Simulation summary

We ran r²SCANh on SnGe2Si2 (R3m) (at 1 GPa) and found that its calculated band gap is 0.5 eV.
When Hf2ZrTi2N5 (Cm, monoclinic) is calculated with rev-vdW-DF2 (remark: doubtful: it includes the strain energy of another functional's geometry), the formation energy is -1.9 eV/atom.
We ran PBEsol on B2 CsCl (remark: without LO-TO splitting) and found that its highest zone-center phonon is 94 cm-1. In the lab, CsCl (Pm-3m) shows a highest zone-centre phonon of 101 cm⁻¹ (film, far-infrared transmission).
When CoPd2NiGe4 (Pm, monoclinic) (-1% biaxial strain in the (001) plane) is calculated with PBE, the density of states within about 0.2 eV of the Fermi level is 0.329 states/eV per atom, the energy relative to the unstrained cell is 2.004 meV/atom and the mean in-plane stress, positive in tension is -2.088 GPa.
When Zr2Fe2AsI (R3m, rhombohedral) (at 10 GPa) is calculated with GW (G0W0@PBE), the calculated smallest direct gap is 0.744 eV.
We ran PET-OMAD-S (machine-learned potential) on InGaPAs (P3m1) (+2.25% uniaxial strain along [0001], other dimensions held) (remark: without LO-TO splitting) and found that its highest zone-center phonon is 315 cm-1.
We ran LDA on TiWO5 (Amm2, orthorhombic) and found that its lattice constant a is 3.742 Å, its lattice constant b is 3.780 Å, its lattice constant c is 12.55 Å, its density is 5.830 g/cm³ and its mean distance to the nearest neighbour is 1.874 Å.
When InP (P63mc, hexagonal) (on the lattice of InAs) is calculated with HSE06, the calculated smallest direct gap is 0.882 eV. In experiments on InP (P63mc), the band gap is 1.42 eV (nanostructure, 300 K, photoluminescence).
We ran r2SCAN on an ultrathin sheet of CdSn3O4 (on the lattice of MgSn3O4) (remark: doubtful) and found that its electron effective mass is 3.34 m_e.
When Si2GeO6 (C222, orthorhombic) (+2% uniaxial strain along [100]) is calculated with PBEsol+D3, the energy relative to the unstrained cell is 1.829 meV/atom and the uniaxial stress, positive in tension is 2.074 GPa.
When HfVNi2 (P4/mmm, tetragonal) is calculated with PBEsol, the formation energy is -0.2 eV/atom.
We ran PBE on EuPbS2 (R-3m) (-4.5% biaxial strain in the (0001) plane) and found that its lattice constant a is 4.024 Å, its lattice constant c is 21.54 Å, its density is 6.980 g/cm³, its mean distance to the nearest neighbour is 2.911 Å, its shortest distance from Eu to its first shell of neighbours is 2.885 Å and its longest distance from Eu to its first shell of neighbours is 2.885 Å.
We ran PBE0@PBE on KAgB2H8 (P3m1, trigonal) and found that its calculated smallest direct gap is 5.348 eV.
When CoNi2Si (Fm-3m) is calculated with PBEsol, the lowest optical phonon at the zone centre (negative if imaginary) is 185.9 cm⁻¹.
We ran PET-OMat-S+D3(BJ) (machine-learned potential) on Al3PAsSb (Cm) and found that its bulk modulus is 70 GPa.
When SiGe (P-6m2, hexagonal) (+0.8% biaxial strain in the (10-10) plane) is calculated with Tersoff (force field), the lowest optical phonon at the zone centre (negative if imaginary) is 84.42 cm⁻¹.
We ran PBE+D4 on KAlSTe (Pmm2) and found that its volume is 32 Å³/atom.
When Sn3Zn5Se7Te (Pm) is calculated with rev-vdW-DF2, the density is 5.119 g/cm³, the mean distance to the nearest neighbour is 2.508 Å, the lattice constant a is 9.148 Å, the lattice constant b is 4.023 Å, the lattice constant c is 12.06 Å and the β of the conventional cell is 95.11 °.
When CoNiGeSi (Pmm2, orthorhombic) is calculated with WC, the density of states within about 0.2 eV of the Fermi level is 0.526 states/eV per atom and the mean Fermi velocity is 3.126 10⁵ m/s.
When 2H-Ag (-2.4% biaxial strain in the (0001) plane) is calculated with PBE, the density of states within about 0.2 eV of the Fermi level is 0.285 states/eV per atom, the mean Fermi velocity is 13.53 10⁵ m/s and the mean in-plane stress, positive in tension is -4.688 GPa.
We ran PBEsol on In3GaN2As2 (P-4m2, tetragonal) (+1% biaxial strain in the (100) plane) and found that its lattice constant c is 22.18 Å, its density is 6.149 g/cm³, its mean distance to the nearest neighbour is 2.271 Å, its shortest distance from N to its first shell of neighbours is 2.102 Å, its longest distance from N to its first shell of neighbours is 2.232 Å and its strain normal to the (100) plane is -1.412 %.
We ran PBE on HfNb2MoN4 (Cm) (+1.5% uniaxial strain along [001]) and found that its volume is 11 Å³/atom.
When KLaTi2O6 (P4/mmm) is calculated with MACE-MPA-0+D3(BJ) (machine-learned potential), the volume is 12 Å³/atom.
When W2SSe3 (P3m1, trigonal) is calculated with rev-vdW-DF2, the calculated band gap is 0.8 eV.
When MgGa2O4 (R3m, rhombohedral) is calculated with HSE06@PBE, the calculated band gap is 3.9 eV.
We ran PBE on a sheet of SnZnTe2 (+3% biaxial strain in its plane) (remark: doubtful) and found that its electron affinity is 4.8 eV.
We ran LDA on Ga3Al5N8 (Cm, monoclinic) (remark: doubtful: it includes the strain energy of another functional's geometry) and found that its formation energy is -1.3 eV/atom.
We ran PBEsol on ZrO2 (Pca21, orthorhombic) (-1% biaxial strain in the (001) plane) and found that its volume is 11 Å³/atom. When unstrained ZrO2 (Pca21) is measured, the volume is 11.28 Å³/atom (diffraction).
When BaCaMn2Bi4 (P4mm, tetragonal) (-2% biaxial strain in the (100) plane) is calculated with SevenNet-l3i5 (machine-learned potential) (remark: not the ground state), the volume is 29 Å³/atom.
When GeSb2S4 (I-4m2, tetragonal) is calculated with rVV10, the energy relative to the R3m structure is 59.41 meV/atom.
We ran PET-MAD-S 1.6 (machine-learned potential) on Cs2CuBiF6 (P4/mmm, tetragonal) and found that its elastic constant C44 is 17.46 GPa.
We ran rev-vdW-DF2 on PbSiS4 (I-4, tetragonal) (at 1.5 GPa) and found that its volume is 24 Å³/atom.